First-principles data

SevenNet-l3i5 (machine-learned potential) predicts that HfMoGe [Pnma] (+0.5% uniaxial strain along [010]) has a volume per atom of 17.3 Å^3/atom.
optB86b-vdW gives orthorhombic MgNi₂AsP [Fmm2, orthorhombic] a volume per atom of 14.5 Å^3/atom.
Experiment gives unstrained Co2C (Pnnm) a volume of 9.38 Å³/atom (diffraction). hybrid DFT (HSE06) predicts that orthorhombic Co₂C (cobalt carbide) [Pnnm, orthorhombic] (under uniaxial strain of +1.2% in the [100] direction) has a volume per atom of 8.7 Å^3/atom.
DFT (r2SCAN) predicts that Al4PtNi [P2/m] has a volume per atom of 14.1 Å^3/atom.
SCAN predicts that Ga2Sb [P63/mmc] (-1.2% uniaxial strain along [0001]) has a volume per atom of 21.7 Å^3/atom.
DFT (PBEsol) gives orthorhombic In₅NP₃As [Imm2, orthorhombic] a volume per atom of 23.6 Å^3/atom.
DFT (PBEsol) gives hexagonal LiCdSb (lithium cadmium antimonide) [P6₃mc, hexagonal] a volume per atom of 23.6 Å^3/atom.
SevenNet-0+D3(BJ) (machine-learned potential) gives rhombohedral Cs₃Rb₂AuSb₂ (cesium rubidium gold antimonide) [R-3m, rhombohedral] a volume per atom of 42.0 Å^3/atom.
DFT (PBEsol) gives orthorhombic Li₂CdGeSe₂Te₂ [Fmm2, orthorhombic] (remark: doubtful: two programs disagree under PBEsol) a volume per atom of 26.9 Å^3/atom.
DFT (r2SCAN) gives tetragonal intermetallic HgCu₄ [I4/m, tetragonal] (under uniaxial strain of -1% in the [110] direction) a volume per atom of 13.3 Å^3/atom.
SevenNet-0+D3(BJ) (machine-learned potential) gives InAlO3 [R3m] (-2.4% biaxial strain in the (11-20) plane) a volume per atom of 10.8 Å^3/atom.
DFT (PBEsol) gives BaCaBi2O4I2 [Amm2] (+3% biaxial strain in the (001) plane) a volume per atom of 23.4 Å^3/atom.
OFR2 predicts that trigonal intermetallic NiAuSn₂ [P-3m1, trigonal] has a volume per atom of 19.2 Å^3/atom.
PET-MAD-S 1.6 (machine-learned potential) gives rhombohedral GaAlB₃N₅ [R3m, rhombohedral] (at 20 GPa) a volume per atom of 7.4 Å^3/atom.
HSE12 gives rhombohedral In₂Ga₂N₃Sb [R3m, rhombohedral] a volume per atom of 17.0 Å^3/atom.
PET-MAD-S 1.6 (machine-learned potential) gives orthorhombic intermetallic BaPdZn₂Al [Imm2, orthorhombic] (at 2 GPa) a volume per atom of 21.0 Å^3/atom.
DFT (PBEsol) gives rhombohedral ordered Sc₀.₅Al₀.₅N [R3m, rhombohedral] (-1% (11-20) biaxial strain) a volume per atom of 12.2 Å^3/atom.
DFT (PBEsol) gives tetragonal intermetallic TaRuRh₂ [P4/mmm, tetragonal] a volume per atom of 14.2 Å^3/atom.
vdW-DF3-opt2 gives orthorhombic BeCd₃Se₂Te₂ [Pmm2, orthorhombic] a volume per atom of 28.6 Å^3/atom.
r²SCAN+SOC predicts that orthorhombic ordered Hf₀.₂Zr₀.₈ [Immm, orthorhombic] (-1% (010) biaxial strain) has a volume per atom of 22.6 Å^3/atom.
Experimentally, Cu3N (Pm-3m) has a volume of 13.87 Å³/atom (diffraction). MACE-MPA-0 (machine-learned potential) predicts that hexagonal Cu₃N (copper nitride) [P6₃22, hexagonal] has a volume per atom of 11.1 Å^3/atom.
DFT (PBEsol) predicts that orthorhombic Tl₂PdO₂ (thallium palladium oxide) [Cmc2₁, orthorhombic] has a volume per atom of 18.8 Å^3/atom.
When NaBF4 (Cmcm) is measured, the volume is 12.11 Å³/atom (diffraction). PET-MAD-S 1.6 (machine-learned potential) predicts that ferruccite (NaBF₄) has a volume per atom of 11.6 Å^3/atom.
DFT (r2SCAN) predicts that MgTiNi2 [Fm-3m] has a volume per atom of 13.3 Å^3/atom.
When unstrained SiC (P3m1) is measured, the volume is 10.34 Å³/atom (diffraction). DFT (r2SCAN) predicts that 15R-SiC [R3m, rhombohedral] (under uniaxial strain of -0.8% in the [11-20] direction) has a volume per atom of 10.3 Å^3/atom.
Stillinger-Weber (force field) predicts that monoclinic Cd₂Hg₂SeS₂Te [Pm, monoclinic] (under uniaxial strain of +2% in the [010] direction) has a volume per atom of 27.9 Å^3/atom.
DFT (PBEsol) predicts that orthorhombic SnGeSSe [Pmmn, orthorhombic] (at 1 GPa) has a volume per atom of 22.2 Å^3/atom.
Measurements on unstrained MgSiP2 (I-42d) find a volume of 20.65 Å³/atom (diffraction). DFT (r2SCAN) gives chalcopyrite MgSiP2 [I-42d] (-2.25% uniaxial strain along [001]) a volume per atom of 20.6 Å^3/atom.
DFT (PBEsol) gives cubic Mg₆Zn₂N (magnesium zinc nitride) [Fm-3m, cubic] a volume per atom of 17.3 Å^3/atom.
DFT (LDA) gives rhombohedral CdGaAsS [R3m, rhombohedral] (-1% (0001) biaxial strain) a volume per atom of 22.7 Å^3/atom.
GFN1-xTB (tight binding) predicts that rhombohedral Ge₃Sn₆C [R3m, rhombohedral] (at 6 GPa) has a volume per atom of 23.9 Å^3/atom.
PET-MAD-S 1.6 (machine-learned potential) predicts that monoclinic Ba₂CaSnSe₄ (barium calcium tin selenide) [P2/m, monoclinic] has a volume per atom of 31.4 Å^3/atom.